HSE06 run on Na₂Ti₆O₁₃ (disodium hexatitanate) (C2/m) finished: calculated band gap = 4.70 eV [measured: band gap = 3.5 eV (powder)]
r²SCAN run on Co₈Mn₃Si₅ (Pm3̄m), neutral manganese vacancy finished: change of the net moment by a vacancy = -6.48 μB
PBEsol run on Pt₂IrZr (P4/mmm), (1 1 1) surface finished: work function = 5.08 eV
r²SCAN run on Sc3Hf4N8 (R-3m) finished: bulk modulus = 214 GPa
r²SCAN run on Dy5Zr3Ir2Al2 (F-43m) (remark: 4f levels left out) finished: calculated band gap = 0.00 eV
r²SCAN+rVV10 run on In₃MgAs₃Te (C2/m) finished: surface energy of the lowest termination of the easiest face = 0.34 J/m², work function of the lowest termination of the easiest face = 6.63 eV
r²SCAN run on AlMgY (P6̄2m) finished: surface energy of the lowest termination of the easiest face = 1.13 J/m², work function of the lowest termination of the easiest face = 3.63 eV, share of Al in the easiest face as seen from above = 15 %
r²SCAN run on MoVCuS₄ (P2₁/c) finished: density = 4.84 g/cm³, energy above competing phases = 63 meV/atom, cohesive energy = 4.60 eV/atom
r²SCAN+rVV10 run on Pb₂K₂Te₃ (I2₁3) finished: bulk modulus = 17 GPa
r²SCAN run on NaLi3Mo6Se8 (P1) finished: net moment = 0.00 μB per atom
r²SCANh run on Nb₁₂Sr₈BaTl₃O₃₉N (Pm), spin polarization neglected finished: volume = 14.4 Å³ per atom
HSE06 run on Al₇BeMgLi₃Sb₄Te₈ (P1) finished: calculated band gap = 1.89 eV
PBEsol run on In₄Zr₅ (I4/mmm) finished: density = 7.80 g/cm³, energy above competing phases = 80 meV/atom, states at Fermi level = 1.01 per eV per atom
r²SCAN run on Li2BaAl2O2N2 (P4/m) finished: density = 4.20 g/cm³, energy above competing phases = 244 meV/atom, cohesive energy = 4.83 eV/atom
r²SCAN run on Hg₂Hf₃B₄ (P3̄m1) finished: mean surface energy of the equilibrium shape = 1.59 J/m², share of the equilibrium shape on its main form of face = 44 %, flatness of the equilibrium shape = 1.96, elongation of the equilibrium shape = 1, sphericity of the equilibrium shape = 0.86, formation energy of a 5 nm particle = -0.543 eV per atom
r²SCAN run on Cd₂CaSi₂I₆F₈ (P3̄), (21̄1̄3) surface finished: surface energy = 0.07 J/m²
r²SCAN+rVV10 run on NaWS4 (P1) finished: volume = 21.2 Å³ per atom
r²SCAN+rVV10 run on MgCu₂LiCs₃Te₄ (C2/m) finished: density = 5.07 g/cm³, energy above competing phases = 90 meV/atom, cohesive energy = 3.08 eV/atom
r²SCAN run on BaBiO3 (P21/c) finished: volume = 17.4 Å³ per atom [measured: BaBiO3 (C2/m): volume = 16.35 Å³/atom (diffraction)]
r²SCAN run on Mg₂SeS (P6̄m2) finished: density = 3.49 g/cm³, energy above competing phases = 44 meV/atom, cohesive energy = 3.76 eV/atom
r²SCAN run on SrDy3Si4 (P21/m) finished: energy of formation = -0.78 eV per atom
r²SCAN run on TcPt₁₄LiO₁₆ (P1̄) finished: volume = 12.8 Å³ per atom
r²SCAN+rVV10 run on V₇Li₂Si₄S₁₆ (Pm) finished: shear modulus = 40 GPa, Young's modulus = 100 GPa
r²SCAN run on Hf10Ga3Sn2C6 (P-6m2) finished: energy of formation = -0.85 eV per atom